Computed values

Calculations on Mg1 Ni2 O4 (I4_1/a, #88) with r²SCAN+U yield a magnetisation of 0.34 T.

Calculations on beta-pyrochlore CsW2O6 with r²SCAN yield a magnetisation of 0.085 T and a spin polarisation at Fermi level of 100 %.

Calculations on Ca3 Mn1 N4 (Pnma, #62) with r²SCAN yield a magnetisation of 0.11 T and a spin polarisation at Fermi level of 100 %.

With r²SCAN, we obtain for Bi1 Gd6 O12 (R-3, #148) a magnetisation of 1.74 T and a spin polarisation at Fermi level of 100 %.

With r²SCAN, we obtain for C1 Fe3 (P6_322, #182) a magnetisation of 2.00 T and a spin polarisation at Fermi level of -45 %. Experiment gives C1 Fe3 (Pnma) a saturation magnetisation of 1.5 T.

Calculations on cubic Laves phase YCo2 (Fd-3m) with r²SCAN yield a magnetisation of 0.50 T and a spin polarisation at Fermi level of -75 %. Experimentally, YCo2 (amorphous) has a saturation moment per atom of 1.07 μB (per Co atom, extrapolated to 0 K).

Calculations on F8 Na3 U1 (I4/mmm, #139) with r²SCAN+U yield a magnetisation of 0.074 T.

Calculations on C8H12CoN2O4S (Pmc2_1, #26) with r²SCAN+rVV10 yield a magnetisation of 0.14 T.

Calculations on C1 Fe2 (Pnnm, #58) with r²SCAN yield a magnetisation of 1.58 T and a spin polarisation at Fermi level of -68 %. As measured, C1 Fe2 (ε) has a saturation moment per atom of 1.15 μB.

Calculations on perovskite YTiO3 with r²SCAN+U yield a magnetisation of 0.20 T. Measurements on it find a saturation moment per atom of 0.168 μB (orthorhombic GdFeO3-type perovskite, single crystal, 5 K, SQUID magnetometry).

With r²SCAN, we obtain for Hf6 Sb2 V1 (P-62m, #189) a magnetisation of 0.062 T and a spin polarisation at Fermi level of 30 %.

Calculations on Ba2MnSbO6 (I4/mmm) with r²SCAN+U yield a magnetisation of 0.35 T.

Calculations on AgVP2Se6 (P1) with r²SCAN+rVV10 yield a magnetisation of 0.099 T. In experiments on AgVP2Se6 (C2), the saturation moment per atom is 0.15 μB (isothermal magnetization).

Calculations on Tl2CeBr5 (Pnma) with r²SCAN+U yield a magnetisation of 0.044 T.

With r²SCAN+U, we obtain for Ni5 O15 Sr6 (R32, #155) a magnetisation of 0.072 T.

With r²SCAN+U, we obtain for Ba1 Fe1 O4 Sr1 (Cmcm, #63) a magnetisation of 0.47 T and a spin polarisation at Fermi level of 100 %.

With r²SCAN, we obtain for Heusler Cu2MnSn a magnetisation of 0.81 T and a spin polarisation at Fermi level of -21 %. In experiments on it, the saturation moment per atom is 1.02 μB.

Calculations on La7AgMn8O24 (Pm-3m) with r²SCAN+U yield a magnetisation of 0.75 T and a spin polarisation at Fermi level of 100 %.

With r²SCAN, we obtain for Ba2 Mn1 O6 Re1 (Fm-3m, #225) a magnetisation of 0.34 T and a spin polarisation at Fermi level of -100 %. In the lab, Ba2 Mn1 O6 Re1 (Fm-3m) shows a saturation moment per atom of 0.391 μB.

With r²SCAN+U, we obtain for kagome-staircase Mn3V2O8 a magnetisation of 0.38 T.

With r²SCAN, we obtain for F6 Hg1 K1 Rb2 (P-1, #2) a magnetisation of 0.061 T.

Calculations on perovskite SrIrO3 with r²SCAN yield a magnetisation of 0.19 T and a spin polarisation at Fermi level of -87 %.

With r²SCAN, we obtain for Ba1 O6 (C2/c, #15) a magnetisation of 0.41 T.

Calculations on Ba1 Ga1 O6 Te1 (P-31c, #163) with r²SCAN yield a magnetisation of 0.086 T and a spin polarisation at Fermi level of -100 %.